Computed values

## intermetallic AgAuIn2 (P4/mmm, no. 123), at 10 GPa
MACE-MPA-0 (machine-learned potential) results
V/N: 18.9 Å3/atom

## HfTiZnIn (P4mm)
DFT-PBEsol results
remark: without LO-TO splitting
highest optical phonon frequency at Γ: 229 cm^-1

## AlAsS4 (I-4, no. 82)
r²SCAN+D4 results
V/N: 23.5 Å3/atom

## Ga7P6Sb (R3m, no. 160)
HISS results
V/N: 21.1 Å3/atom

## Cu2SnS3 (dicopper tin trisulfide) (Cc, no. 9), at 6 GPa
DFT-HSE06 results
V/N: 18.9 Å3/atom
lab value: Cu2SnS3 (Cc) at ambient pressure: volume = 20.06 Å³/atom (293 K, diffraction)

## intermetallic ZrTiTa10 (C2/m, no. 12)
DFT-PBEsol results
D(E) averaged from about 0.4 eV below to about 0.4 eV above EF: 1.399 states/eV per atom
GH: 56.22 GPa
aggregate Young's modulus Y (VRH): 153.0 GPa
largest normal-mode wavenumber at the simulation cell's Brillouin-zone center: 186.8 cm^-1
mixing enthalpy with respect to Cmmm TiTa5 and Cmmm ZrTa5: 4.322 meV atom⁻¹
Poisson's ratio (Hill): 0.361

## Sr4As2ClBr (P2/m, no. 10), +1% biaxial strain in the (100) plane
DFT-HSE06 results
theoretical Eg: 2.06 eV

## Na3H2At (I4/mmm, no. 139), +2% biaxial strain in the (001) plane, other dimensions held
DFT-HSE06 results
theoretical Eg: 4.13 eV

## intermetallic CaTiPt2Sn (I-4m2, no. 119)
DFT-r2SCAN results
V/N: 20.7 Å3/atom

## francium lithium mercury telluride (FrLiHgTe2) (I-4m2, no. 119)
r²SCAN+D3(BJ) results
theoretical Eg: 1.02 eV

## intermetallic Nb5Ag (Cmmm, no. 65)
DFT-r2SCAN results
frequency of the lowest Γ-point optical mode (negative values denote imaginary frequencies): 97.24 cm^-1

## Ba4PI4Br (C2/m, no. 12)
revPBE0 results
theoretical Eg: 3.18 eV

## vanadium tantalum carbide (V2TaC2) (C2/c, no. 15)
DFT-r2SCAN results
electron-phonon coupling strength λ: 0.387
mean free path of electrons at 300 K: 5.138 nm

## Cd2SnPbPSb3 (P1)
DFT-r2SCAN results
avg. distance from Pb to its 4 NNs: 2.854 Å

## GaAsS4 (I-4, no. 82)
r²SCAN0 results
theoretical Eg: 3.81 eV

## HfTiIr2Zn2Ga2 (P-4m2, no. 115)
DFT-r2SCAN results
crystal density: 12.17 g/cm^3
nearest-neighbor distance averaged over all atoms: 2.667 Å
lattice parameter a: 4.218 Å
c-axis lattice parameter: 6.759 Å
avg. NN distance at the Zn site (13 neighbors): 2.828 Å